{"compound": "cubic SnMnPd2", "space_group": "No. 225", "method": "revPBE", "volume per atom [Å³/atom]": 16.9, "lab value": "volume 16.25 Å³/atom (diffraction)"}
{"compound": "TaCl5", "space_group": "C2/m", "method": "HSE06+D3", "volume per atom [Å³/atom]": 26.1, "lab value": "volume 26.38 Å³/atom (193 K, diffraction)"}